Computed values

[PBE] FeCo (space group Amm2), -1% [001] uniaxial strain: calculated band gap = 0.00 eV; vs experiment: unstrained FeCo (phase not stated): band gap 0 eV (metallic, no gap)
[PBEsol] GeSi3 (space group P3m1), ε_biax = -1.2% in the (0001) plane: calculated smallest direct gap = 0.806 eV
[PBEsol] w-BN (space group P63mc): lowest optical phonon at the zone centre (negative if imaginary) = 468.1 cm⁻¹, mean electronic relative permittivity = 4.644, long-wavelength refractive index (mean over directions) = 2.155, birefringence (extraordinary less ordinary index) = 0.037; vs experiment: BN (F-43m): electronic permittivity 4.5; BN (hexagonal layered (hBN), P63/mmc): size of the birefringence 0.9 (single crystal, at 250 nm, optically negative, imaging spectroscopic ellipsometry); BN (phase not stated): refractive index 2.07 (at 1.22e+06 nm, millimetre-wave)
[PET-OMat-S (machine-learned potential)] Ru3Mo (space group P-6m2), uniaxial [11-20] strain of +3%, laterally clamped: energy relative to the unstrained cell = 15.94 meV/atom, uniaxial stress, positive in tension = 11.37 GPa
[LAK] ZrCo6Ge3Si3 (space group P-6m2), +1.6% uniaxial strain along [1-100], other dimensions held: density of states within about 0.4 eV of the Fermi level = 0.508 states/eV per atom
[PBE] Al2AsP (space group P-4m2): volume = 22.4 Å³/atom
[r²SCAN] Pb5SSe4 (space group Immm), +2.4% uniaxial strain along [001]: mean electron mass = 0.16 m_e
[r²SCAN] NaZn4As3 (space group P4/mmm): volume = 20.7 Å³/atom; vs experiment: NaZn4As3 (R-3m): volume 20.61 Å³/atom (200 K, diffraction)
[PBE+D3(BJ)] GeSi2N4 (space group P2_1/m), +2% [010] uniaxial strain: calculated band gap = 3.58 eV
[SevenNet-l3i5 (machine-learned potential)] TiZrPb2O6 (space group Fm-3m) (remark: without LO-TO splitting): top optical phonon = 800 cm-1
[LDA (VWN)] Y2La4O9 (space group C2/m), at 15 GPa: mean electron mass = 1.12 m_e
[PBE] V (space group Im-3m): density of states within about 0.2 eV of the Fermi level = 1.778 states/eV per atom, mean Fermi velocity = 3.917 10⁵ m/s, Drude plasma energy (mean over directions) = 8.072 eV, resistivity times mean free path, ρλ (mean over directions) = 3.506 10⁻¹⁶ Ω m²; vs experiment: plasma energy 4.9 eV (295 K, Drude fit)
[r²SCAN] Pt2IrPd3Ge3 (space group Pm), ε_biax = -3% in the (010) plane: volume = 15.1 Å³/atom
[PBEsol] In5P3As2 (space group R3m), +0.5% uniaxial strain along [0001]: lattice constant a = 4.212 Å, lattice constant c = 51.91 Å, density = 5.103 g/cm³, mean distance to the nearest neighbour = 2.572 Å, shortest distance from P to its first shell of neighbours = 2.552 Å, longest distance from P to its first shell of neighbours = 2.568 Å
[LAK] corundum-type In2O3 (space group R-3c) (remark: doubtful: it includes the strain energy of another functional's geometry): energy of formation = -2.00 eV/atom; vs experiment: formation enthalpy -925.92 kJ/mol (α, 298 K)
[PET-OMat-S (machine-learned potential)] Pt3Co3Fe2 (space group P-4m2): volume = 12.7 Å³/atom
[MACE-MPA-0 (machine-learned potential)] Al2YLuO6 (space group P4/mmm): lowest optical phonon at the zone centre (negative if imaginary) = -94.53 cm⁻¹
[r²SCAN] In2ScYN4 (space group R-3m), -1.5% [11-20] uniaxial strain: energy relative to the unstrained cell = 2.674 meV/atom, uniaxial stress, positive in tension = -4.560 GPa
[SCAN] hcp In (space group P63/mmc): density of states within about 0.2 eV of the Fermi level = 0.453 states/eV per atom, mean Fermi velocity = 14.01 10⁵ m/s
[PBE] pre-perovskite TiPbO3 (space group I4/m), uniaxial [110] strain of +2%, laterally clamped: mean electron mass = 1.08 m_e
[PBE0] YSc4GaN6 (space group P4mm): calculated band gap = 1.70 eV
[PBEsol] TaHf3C3Sn (space group P3m1), at 6 GPa: volume = 15.9 Å³/atom
[PBEsol] SnZnMgO4 (space group Imma), +3% equibiaxial strain in (001), other strain components zero: mean distance to the nearest neighbour = 2.071 Å, shortest distance from Zn to its first shell of neighbours = 2.157 Å, longest distance from Zn to its first shell of neighbours = 2.192 Å
[LDA] Nb3Ta2TiN6 (space group P3m1): density of states within about 0.4 eV of the Fermi level = 0.311 states/eV per atom
[PBE+U] LiCo5O8 (space group Pmna): net moment = 0.00 μB/atom
[PBEsol] Cd2Zn3S5 (space group R3m), -3% biaxial strain in the (11-20) plane: mean electron mass = 0.15 m_e
[PBEsol] HgAu2SiTe4 (space group I-42m): energy of formation = -0.02 eV/atom
[LAK] wurtzite InN (space group P63mc), +1.5% uniaxial strain along [1-100]: volume = 16.3 Å³/atom; vs experiment: unstrained InN (P63mc): volume 15.39 Å³/atom (diffraction)
[PET-OMat-S (machine-learned potential)] Sn3Ag2 (space group P-3m1) (remark: doubtful: it relaxed to a cell whose proportions differ from the given one's by over 8%): bulk modulus = 47 GPa
[EAM (force field)] beta-Ti, at 1.5 GPa: volume = 16.6 Å³/atom; vs experiment: Ti (Im-3m) at ambient pressure: volume 17.68 Å³/atom (298 K, diffraction)
[revTPSS] WSiC2 (space group P3m1) (remark: doubtful: it includes the strain energy of another functional's geometry): energy of formation = 0.20 eV/atom
[AM05] CoCaOS (space group Cmcm): net moment = 0.64 μB/atom